First-principles data

tetragonal Ba<sub>4</sub>Cu<sub>3</sub>O<sub>8</sub>Tl in P4/mnc by r2SCAN -> computed smallest valence-to-conduction band separation at the same k-point 0.81 eV
orthorhombic GeMnSr in Amm2 by r2SCAN -> mass per unit volume 4.85 g/cm³, E<sub>compound</sub> − E<sub>competing</sub> phases 79 meV/atom, atomization energy per atom 3.46 eV/atom, electronic DOS g(E<sub>F</sub>) 0.38 per eV per atom
tetragonal AlCu<sub>3</sub>S<sub>4</sub> in I-42m, metal: Li, role: anode by r2SCAN+rVV10 -> average voltage vs. Li down to 0.05 V 1.73 V, gravimetric Li capacity (0.05 V lower cut-off) 620 mAh/g, volume expansion on discharge to 0.05 V vs. Li metal 63 %
monoclinic Cr<sub>5</sub>S<sub>8</sub>Tl in C2/m by r2SCAN -> highest magnetic moment on any atom 2.71 Bohr magnetons
orthorhombic Cl<sub>3</sub>Gd<sub>2</sub>LaO<sub>3</sub> in Pmmn by PBE -> mass per unit volume 6.05 g/cm³, E<sub>compound</sub> − E<sub>competing</sub> phases 16 meV/atom, atomization energy per atom 5.90 eV/atom
tetragonal Ge<sub>2</sub>Mn<sub>2</sub>Tb in I4/mmm by PBE (remark: 4f moments left out) -> highest magnetic moment on any atom 2.13 Bohr magnetons, net magnetization 0.00 T, magnitude of the spin polarization at the Fermi level 0.0 %, energy gain of the FM state over the most stable alternative spin configuration -19 meV per magnetic atom [lab value: ordered moment = 8.81 μB (polycrystal, for Tb, 2 K, neutron powder diffraction)]
hexagonal BBaO<sub>4</sub>Y in P-6 by r2SCAN -> formation energy from the elements -3.29 eV/atom
orthorhombic Cl<sub>4</sub>CrTl<sub>2</sub> in Cmce by r2SCAN+U -> formation energy from the elements -1.27 eV/atom